Calculated properties

1. β-OsP4 (space group P-1): r2SCAN meta-GGA energy of formation -0.47 eV per atom
2. wurtzite-derived MnGeN$_{2}$: r2SCAN meta-GGA energy of formation -0.40 eV per atom
3. Li$_{3}$PtH$_{6}$ (space group R$\bar{3}$c): r2SCAN meta-GGA energy of formation -0.35 eV per atom
4. Cs$_{2}$PbSn (space group C2/c): r²SCAN with spin-orbit coupling spin splitting at the valence edge in r2SCAN 0.000 meV, Rashba coefficient of the valence edge in r2SCAN 0.00 eV Å, spin splitting at the conduction edge in r2SCAN 0.000 meV, Rashba coefficient of the conduction edge in r2SCAN 0.00 eV Å, valley splitting of the valence edge in r2SCAN 0.000 meV
5. ZnAl2Te4 (space group I-4): r2SCAN meta-GGA bulk modulus 35 GPa
6. Eu$_{2}$RhPd (space group Amm2): the Hubbard-I limit (on PBEsol, with multiplets scaled to measurement) f ion's valence in the Hubbard-I limit 3, energy to bring an electron from the filled bands into the f shell, in the Hubbard-I limit 0.1 eV
7. AuCs5Te2 (space group C2/c): DFT (PBE) volume 64.9 Å³ per atom
8. Ca3ZnMnO6 (space group R-3c): r²SCAN+U energy of formation -2.69 eV per atom